First-principles data

At the DFT-r2SCAN level, InGaBSb3 (Imm2) shows a D_calc of 5.765 g/cm3, an average distance from each atom to its closest neighbor of 2.543 Å, an a-axis lattice constant of 4.177 Å, a b-axis length of 4.186 Å, a c of 18.47 Å and an average distance from the Sb site to its first coordination shell of 2.569 Å.
At the DFT-r2SCAN level, B2 PtAl (Pm-3m) shows a lowest q = 0 optical phonon frequency ν_opt (minus sign if imaginary) of 221.6 cm⁻¹.
At the rev-vdW-DF2 level, NaCl-type ScS (uniaxial strain ∥ [001]: -0.75%) shows an average volume per atom of 17.3 Å3/atom. In experiments on unstrained ScS (Fm-3m), the volume is 17.23 Å³/atom (diffraction).
According to PBEsol+DMFT, B2 CoFe (Pm-3m) (-2% biaxial strain in the (111) plane) has a largest screened d-shell local moment in the paramagnetic phase of 2.341 μ_B and a largest instantaneous d-electron local moment of 2.634 μ_B.
At the PET-OMAD-S (machine-learned potential) level, face-centered cubic Ir (uniaxial strain ∥ [111]: -1.5%) shows a strain energy E_s of 7.280 meV per atom and a uniaxial stress σ (positive in tension) of -11.06 GPa.
According to SG4, CaYCuZn (F-43m) has a density of states within about 0.2 eV of the Fermi energy of 0.631 states/eV per atom, an average v_F of 4.687 10⁵ m/s, a Drude plasma energy ħω_p averaged over directions of 4.520 eV and a product of resistivity and electron mean free path, averaged over directions of 13.30 10⁻¹⁶ Ω m².
At the SOGGA11 level, KCu2VO4 (I-42m) shows a ΔH_f of -1.09 eV/atom.
At the r2SCAN+rVV10 level, IrCu3Al2 (Cmmm) shows a ΔH_f of -0.30 eV/atom.
At the DFT-r2SCAN level, ordered In0.2Ga0.8P0.4As0.6 (R3m) shows an average volume per atom of 22.8 Å3/atom.
At the SCAN+rVV10 level, V2AlC MAX phase (P63/mmc) (uniaxial strain ∥ [1-100]: +4.5%) shows a density of states within about 0.2 eV of the Fermi energy of 0.566 states/eV per atom, a strain energy E_s of 22.14 meV per atom and a uniaxial stress σ (positive in tension) of 12.37 GPa.
According to PET-OMAD-S (machine-learned potential), KVCl6 (R-3) has a Hill-averaged shear modulus G_H of 5.33 GPa, a VRH-averaged elastic modulus E of 13.93 GPa, a single-crystal elastic constant C11 of 16.05 GPa, a single-crystal elastic constant C12 of 7.15 GPa, a single-crystal elastic constant C13 of 9.47 GPa and a single-crystal elastic constant C33 of 29.57 GPa.
At the DFT-PBEsol level, Y2SiS (I41/amd) shows a bulk modulus K of 82 GPa.
At the DFT-HSE06 level, TiRhCuSi2 (I-4m2) (on the lattice of ZrRhCuSi2) shows a density of states within about 0.2 eV of the Fermi energy of 0.399 states/eV per atom.
At the DFT (LDA) level, Cs5AuO2Te (P4/mmm) (remark: doubtful) shows an average electronic part of the relative permittivity of 4.021 and an orientationally averaged refractive index in the long-wavelength limit of 2.005.
At the DFT-r2SCAN level, Ti2PdNiZn2In2 (P-4m2) shows a density of states within about 0.2 eV of the Fermi energy of 0.484 states/eV per atom.
According to DD-PBE0, 2H-GaS has a computed E_g^dir of 2.864 eV. Experimentally, it has a smallest direct gap of 3.05 eV.
According to DFT-r2SCAN, cubic BaMoO3 (uniaxial strain ∥ [001]: -1%) has an average volume per atom of 13.1 Å3/atom.
According to DFT-PBEsol, ordered In0.4Al0.4Ga0.2Sb0.8As0.2 (Imm2) has a lowest q = 0 optical phonon frequency ν_opt (minus sign if imaginary) of 38.55 cm⁻¹.
According to DFT-r2SCAN, CrN2 (P63/mmc) has an a-axis lattice constant of 2.714 Å, a c of 7.320 Å, a D_calc of 5.691 g/cm3 and an average distance from each atom to its closest neighbor of 1.540 Å. As measured, it has a = 2.747, c = 7.367 Å (synchrotron X-ray diffraction at 0.1 MPa).
At the r2SCAN+SOC level, Hf4ZnGeC2 (P-6m2) (lattice parameters set to Hf4AuGeC2 values) (remark: doubtful: the average over energy may be far from the value at the Fermi level itself, and can even change the other way) shows a density of states within about 0.2 eV of the Fermi energy of 0.378 states/eV per atom.
According to DFT-r2SCAN, Ag3AuSe2 (R32) has a ΔH_f of -0.09 eV/atom. In experiments on Ag3AuSe2 (I4132), the formation enthalpy is -77 kJ/mol, or -0.133 eV per atom (at 298 K, by galvanic cell measurements).
At the DFT-HSE06 level, CrC (Fm-3m) (under biaxial strain of -0.8% in the (110) plane) shows an average volume per atom of 8.8 Å3/atom.
According to PBE0, ordered AlP0.25As0.5Sb0.25 (R3m) (uniaxial strain ∥ [0001]: +1%) has a computed E_g^dir of 2.050 eV.
At the HISS+SOC level, ordered Mg0.2Hg0.8Se0.8Te0.2 (I-4m2) (under biaxial strain of +1.2% in the (001) plane) shows an average volume per atom of 29.3 Å3/atom.
According to GAM, Zr2NbIr (Ama2) (lattice parameters set to Ta2NbIr values) has a density of states within about 0.2 eV of the Fermi energy of 0.869 states/eV per atom.
At the MACE-MPA-0 (machine-learned potential) level, BaHfTe3 (R-3c) shows a single-crystal elastic constant C44 of 10.47 GPa, a Poisson's ratio (Voigt–Reuss–Hill average) of 0.365, a longitudinal sound speed in the polycrystalline material of 3.114 km/s, an aggregate shear-wave velocity V_S of 1.437 km/s and a Θ_D (elastic) of 147.4 K.
According to DFT-PBEsol, In2AlP2As (I-4m2) (-0.8% biaxial strain in the (001) plane) has a strain energy E_s of 0.951 meV per atom and a mean in-plane stress σ_∥ (positive = tensile) of -0.770 GPa.
At the DFT-PBEsol level, Ca4PSbO (I4mm) shows a bulk modulus K of 56 GPa.
According to BEEF-vdW, NbAu (P4/mmm) has an average volume per atom of 17.9 Å3/atom.
According to r2SCANh, Ge2Si (P-3m1) (under biaxial strain of -1.5% in the (0001) plane) has a computed E_g^dir of 1.373 eV.
According to PET-OMat-S (machine-learned potential), ordered CdS0.75Te0.25 (P-4m2) (remark: without LO-TO splitting) has a highest optical phonon frequency at Γ of 261 cm⁻¹.
According to rVV10, MgTiAuLi (F-43m) has an average volume per atom of 16.7 Å3/atom.